First-principles data

HSE06 run on SnPbI4 in No. 166, +1% biaxial strain parallel to (0001) finished: calculated band gap = 2.53 eV
PBEsol run on ZrTaGe2 in Pmm2, on the lattice of TiTaGe2 finished: calculated band gap = 0.00 eV
PBEsol run on InK3Cl6 in No. 225, pressurized to 4.5 GPa finished: calculated band gap = 4.28 eV
optB88-vdW run on ordered W0.5Mo0.5S0.75Se1.25 in No. 8, -1% biaxial strain parallel to (100) finished: calculated band gap = 0.91 eV
PBE run on LiIO3 in P63, +1% biaxial strain in the (0001) plane finished: calculated band gap = 3.68 eV [experiment: unstrained LiIO3 (P63): band gap = 4.37 eV (298 K)]
PBEsol run on PbZnSTe in R3m, on the lattice of HgZnSTe finished: calculated band gap = 0.20 eV
PBE run on MnSiSb2 in No. 156, +1.5% biaxial strain parallel to (0001) finished: calculated band gap = 0.00 eV
r2SCAN run on tetragonal Fe2BaAs2 in No. 139, +2.4% biaxial strain parallel to (001) finished: calculated band gap = 0.00 eV [experiment: unstrained Fe2BaAs2 (phase not stated): band gap = 0 eV (a metal, no gap)]
PBEsol run on W2Ta in No. 69, -2.4% [001] uniaxial strain finished: calculated band gap = 0.00 eV
HSE06 run on ZrI4 in No. 13, -1.2% [100] uniaxial strain finished: calculated band gap = 2.57 eV
B3LYP run on HfO2 in No. 60, pressurized to 6 GPa finished: calculated band gap = 6.88 eV [experiment: HfO2 (phase not stated) at ambient pressure: band gap = 5.8 eV (approximate)]
r2SCAN run on SnGeSi5C5 in No. 8, +2% (001) biaxial strain, out-of-plane dimension fixed finished: calculated band gap = 0.00 eV
PBEsol run on SnSi5Ge6 in No. 115 finished: calculated band gap = 0.19 eV
GLLB-SC run on AlBN2 in R3m finished: calculated band gap = 5.44 eV
PBE run on Co2RhFe3 in No. 51, uniaxial [001] strain of +1.6%, laterally clamped finished: calculated band gap = 0.00 eV
PBEsol run on ZrTiNi2Si4 in Pm, +3% biaxial strain in the (010) plane finished: calculated band gap = 0.00 eV
GFN1-xTB (tight binding) run on SnSi5C6 in No. 6, +0.75% biaxial strain parallel to (001) finished: calculated band gap = 1.73 eV
SCAN run on wurtzite ZnS in No. 186, -0.75% biaxial strain parallel to (10-10) finished: calculated band gap = 2.80 eV [experiment: unstrained ZnS (2H, P63mc): band gap = 3.91 eV (2 K, gap at Gamma)]
GW (G0W0@LDA) run on PbBr2 in Cmce, +1% biaxial strain in the (001) plane finished: calculated band gap = 3.74 eV [experiment: unstrained PbBr2 (Pnma): band gap = 4.1 eV (8 K, two-photon excitation spectroscopy)]
SCAN run on Pb2InAg in No. 187 finished: calculated band gap = 0.00 eV
vdW-DF-cx run on PbGa2CdO6 in No. 164, constrained to the CdGa2SnO6 lattice finished: calculated band gap = 0.00 eV
PBEsol run on HfTa3 in Cmmm, +3% uniaxial strain along [001] finished: calculated band gap = 0.00 eV
HSE03 run on Mn3CdLi2O8 in No. 166, +3% biaxial strain parallel to (11-20) finished: calculated band gap = 2.62 eV
PBE+D3(BJ)-ATM run on A-type Y2O3 finished: calculated band gap = 4.20 eV [experiment: Y2O3 (cubic, Ia-3): band gap = 5.6 eV]